Formula; Symmetry; Theory; Atomic volume [Å^3/atom]; observed
YBCO-124 (Ba2YCu4O8); -; r2SCAN; 13.4; volume = 13.49 Å³/atom (295 K, diffraction)
Ag; Fm-3m; RPBE; 18.7; volume = 16.87 Å³/atom (diffraction)
Ni2SiO4 spinel; -; r2SCAN; 9.3; volume = 9.30 Å³/atom (293 K, diffraction)
Si; -; r2SCAN; 20.1; volume = 20.02 Å³/atom (300 K, diffraction)
Li(H2SeO3)(HSeO3); Pc; HSE06; 11.5; volume = 10.77 Å³/atom (diffraction)
defect chalcopyrite CdIn2Te4; -; MS2; 35.4; volume = 34.10 Å³/atom (diffraction)
rock-salt RbI; Fm-3m; vdW-DF2; 52.2; volume = 49.47 Å³/atom (diffraction)
CsCl-type HfRu; -; r2SCAN+rVV10; 16.7; volume = 16.77 Å³/atom (diffraction)